DFT results

Zr6MoCu [Pmmm]; r²SCAN; volume: 20.6 Å³ per atom
Na2NbVS4 [P-6m2]; r²SCAN; volume: 17.2 Å³ per atom
hexagonal GaInLa6 [P-6m2, no. 187], at a pressure of 1 GPa; PET-MAD-S 1.6 (machine-learned potential); volume: 30.3 Å³ per atom
tetragonal FeCs2BrF6 [I4/mmm, no. 139], [110] axis strained uniaxially by +2.4%; HSE; volume: 21.0 Å³ per atom
monoclinic V2Zr2B3 [C2/m, no. 12], +1% biaxial strain parallel to (010); GGA-PBEsol; volume: 13.5 Å³ per atom
M'-type lutetium tantalate, -2% biaxial strain parallel to (100); GGA-PBEsol; volume: 11.5 Å³ per atom; vs experiment: unstrained LuTaO4 (P2/c): volume = 11.92 Å³/atom (diffraction)
tetragonal Cu2GeAs2 [I-42d, no. 122]; DFT-LDA; volume: 18.0 Å³ per atom
CoPt [P-3m1], -0.5% biaxial strain in the (0001) plane; EAM (force field); volume: 13.0 Å³ per atom; vs experiment: unstrained CoPt (P4/mmm): volume = 13.34 Å³/atom (diffraction)
rhombohedral Sr2SbTaO6 [R-3, no. 148], at a pressure of 6 GPa; PET-OMAD-S (machine-learned potential); volume: 13.6 Å³ per atom
orthorhombic Al4CuNiCo2 [Amm2, no. 38]; HSE; volume: 11.7 Å³ per atom
rhombohedral Ti3Y4O12 [R-3, no. 148]; TM; volume: 11.3 Å³ per atom
tetragonal Cu3Co [I4/mmm, no. 139]; r²SCAN; volume: 11.5 Å³ per atom
triclinic Ag2SrSiTe3Se [P1, no. 1]; MACE-MPA-0+D3(BJ) (machine-learned potential); volume: 27.2 Å³ per atom
rock-salt barium oxide [Fm-3m, no. 225]; optPBE-vdW; volume: 21.7 Å³ per atom
Ta5Al [C2/m]; GGA-PBEsol; volume: 17.4 Å³ per atom
trigonal Al3Cu4PtNi2 [P3m1, no. 156]; PET-OMat-S (machine-learned potential); volume: 14.2 Å³ per atom